r²SCAN predicts that Sc2NiPd (P4/mmm) has a cell volume per atom of 16.7 Å^3/atom.
Measurements on K3Cr(O2)4 (I-42m) find a volume of 14.14 Å³/atom (173 K, diffraction). r²SCAN gives K3Cr(O2)4 (I-42m) a cell volume per atom of 14.1 Å^3/atom.
r²SCAN predicts that SrPdCuAs2 (I-4m2) has a cell volume per atom of 19.3 Å^3/atom.
r²SCAN gives Y2Nb3Si4 (P41212) a cell volume per atom of 18.0 Å^3/atom.
r²SCAN predicts that Ca4Ag3Ge (R-3m) has a cell volume per atom of 24.6 Å^3/atom.
Experimentally, CaTe (Fm-3m) has a volume of 31.93 Å³/atom (diffraction). r2SCAN+rVV10 gives B2 CaTe a cell volume per atom of 29.6 Å^3/atom.
r²SCAN gives La3Co4Ga2 (C2/m) a cell volume per atom of 20.1 Å^3/atom.
r²SCAN predicts that CaPd2B (P6222) has a cell volume per atom of 16.2 Å^3/atom.
r²SCAN gives Y2MnRh4As3 (P-4m2) a cell volume per atom of 17.4 Å^3/atom.
r2SCAN+rVV10 predicts that C21H14BrNO (P-1) has a cell volume per atom of 10.1 Å^3/atom.
r2SCAN+rVV10 gives LiHg2Br5 (P1) a cell volume per atom of 29.1 Å^3/atom.
r²SCAN predicts that Y2OsB6 (Pbam) has a cell volume per atom of 10.7 Å^3/atom.